Calculated properties

* ordered GaTe$_{0.5}$Se$_{0.5}$ [P3m1, No. 156], neutral vacant selenium site (Va$_\text{Se}$) (site 3 of 3), 36-atom cell: HSE06+D3(BJ) calculated largest energy gap near the Fermi level 0.555 eV, calculated HOMO-LUMO gap 0.555 eV [measured: GaTe0.5Se0.5 (alloy, monoclinic, C2/m): band gap = 1.8 eV (nanostructure, photoluminescence)]
* MgScGa [Pnma, No. 62], (100) surface plane, 13.0 Å film: GGA-PBEsol calculated bandgap energy 0.00 eV
* YAgOSe [R$\bar{3}$m, No. 166], bromine on the selenium site (Br$_\text{Se}$), 1 in 8: r²SCAN unit-cell parameter a 3.924 Å, unit-cell edge length c 34.08 Å, ⟨d$_{NN}$⟩ (dopant site, 10-fold coordination) 3.202 Å, relative variation of the volume per atom 1.571 %
* CaPb$_{4}$Se$_{5}$ [I4/m, No. 87]: GFN1-xTB (tight binding) mean atomic volume 25.2 Å^3/atom